First-principles data

| formula | symmetry | experiment | method | result |
|---|---|---|---|---|
| Na2 O6 Os1 Sb1 | #12 | - | r2SCAN | formation energy per atom -1.53 eV atom⁻¹ |
| LiFeSi2O6 pyroxene | #14 | - | r2SCAN+U | magnetic moment 0.00 Bohr magnetons per atom |
| ordered Mg0.5Cd0.5S | #33 | - | HSE06 | computed VBM–CBM gap 3.37 eV |
| Ru1 S1 Se1 | #198 | - | HSE06 | computed VBM–CBM gap 1.43 eV |
| WC-type zirconium monosulfide | - | - | derived from r2SCAN and from the RPA on formation and cohesion (on PBE's orbitals) | random-phase approximation (RPA) correction to the energy of formation 0.02 eV atom⁻¹ |
| VOCl2 | Imm2 | VOCl2 (Immm): density 2.88 g/cm³ (293 K, pycnometry) | r2SCAN+U+rVV10 | density 3.07 g/cm^3; formation energy with respect to competing phases -49 meV per atom |
| potassium vanadium trifluoride | #194 | - | r2SCAN+U | formation energy per atom -2.96 eV atom⁻¹ |
| K1 O2 Tl1 | #166 | - | r2SCAN | density 7.28 g/cm^3; formation energy with respect to competing phases -131 meV per atom; cohesion energy 3.34 eV atom⁻¹ |
| beta-mercury sulfide | - | volume 25.05 Å³/atom (diffraction) | PBE | V/N 26.9 A^3/atom |
| Heusler GdAu2Cd | - | - | r2SCAN | formation energy per atom -0.68 eV atom⁻¹ |
| B2 Ba1 F2 O3 | #5 | - | HSE06 | V/N 11.2 A^3/atom |
| Dion–Jacobson CsBa2Nb3O10 | - | - | PBE | magnetic moment 0.00 Bohr magnetons per atom |